{"compound": "AgF4La", "space_group": "R-3m", "method": "PBEsol", "volume [Å³/atom]": 16.0}
{"compound": "CdSb4", "space_group": "P21/c", "method": "PBE", "volume [Å³/atom]": 34.0}
{"compound": "HfSSe", "space_group": "P2/m", "method": "SevenNet-0+D3(BJ) (machine-learned potential)", "volume [Å³/atom]": 22.8}
{"compound": "ordered InP0.5As0.5", "space_group": "P1", "method": "PBE", "volume [Å³/atom]": 28.0}
{"compound": "CsF3Sn", "space_group": "Pm-3m", "method": "SevenNet-0 (machine-learned potential)", "volume [Å³/atom]": 22.1, "experimental value": "CsF3Sn (P21/c): volume = 22.72 Å³/atom (296 K, diffraction)"}
{"compound": "ordered WS0.25Se1.75", "space_group": "Cm", "method": "rev-vdW-DF2", "volume [Å³/atom]": 20.3}
{"compound": "fluorite-type CoSi2", "method": "PBE", "volume [Å³/atom]": 12.8, "experimental value": "volume = 12.87 Å³/atom (diffraction)"}
{"compound": "InSn", "space_group": "Cmme", "method": "r2SCAN", "volume [Å³/atom]": 27.0}
{"compound": "AsClTa", "space_group": "R3m", "method": "PBE+D3(BJ)", "volume [Å³/atom]": 19.3}
{"compound": "skutterudite RhSb3", "method": "LDA", "volume [Å³/atom]": 24.3, "experimental value": "volume = 24.59 Å³/atom (diffraction)"}
{"compound": "O6Se2Sn", "space_group": "P21/c", "method": "PBEsol", "volume [Å³/atom]": 15.1}
{"compound": "Pb2GeSi3N8", "space_group": "Pm", "method": "PET-OMat-S (machine-learned potential)", "volume [Å³/atom]": 13.2}
{"compound": "Ag2HgSiTe4", "space_group": "I-42m", "method": "PET-OMAD-S (machine-learned potential)", "volume [Å³/atom]": 30.8}
{"compound": "SrCd", "space_group": "Pm-3m", "method": "PBEsol", "volume [Å³/atom]": 31.5, "experimental value": "volume = 32.07 Å³/atom (diffraction)"}
{"compound": "zinc-blende ClCu", "method": "PBEsol", "volume [Å³/atom]": 18.5, "experimental value": "volume = 19.90 Å³/atom (diffraction)"}
{"compound": "K5AuP2", "space_group": "P63/mmc", "method": "PBEsol", "volume [Å³/atom]": 31.5, "experimental value": "volume = 32.18 Å³/atom (diffraction)"}
{"compound": "Ag2Al2Cu", "space_group": "C2/m", "method": "EAM (force field)", "volume [Å³/atom]": 15.9}
{"compound": "CdHgSSe", "space_group": "P3m1", "method": "PET-OMAD-S+D3(BJ) (machine-learned potential)", "volume [Å³/atom]": 25.9}
{"compound": "NbO4Sc", "space_group": "I-4m2", "method": "MACE-MPA-0 (machine-learned potential)", "volume [Å³/atom]": 13.7}
{"compound": "Ag4O4W", "space_group": "I4/mmm", "method": "PBE", "volume [Å³/atom]": 14.7}
{"compound": "OsSbSe", "space_group": "P21/c", "method": "PET-OMat-S (machine-learned potential)", "volume [Å³/atom]": 20.6}
{"compound": "trigonal BaSi2", "method": "PBE", "volume [Å³/atom]": 25.7, "experimental value": "volume = 25.20 Å³/atom (diffraction)"}
{"compound": "ordered Zn0.75Hg0.25S", "space_group": "P-43m", "method": "MACE-MPA-0 (machine-learned potential)", "volume [Å³/atom]": 21.8}
{"compound": "GaGeNaO6Si", "space_group": "C2", "method": "MACE-MPA-0 (machine-learned potential)", "volume [Å³/atom]": 11.5}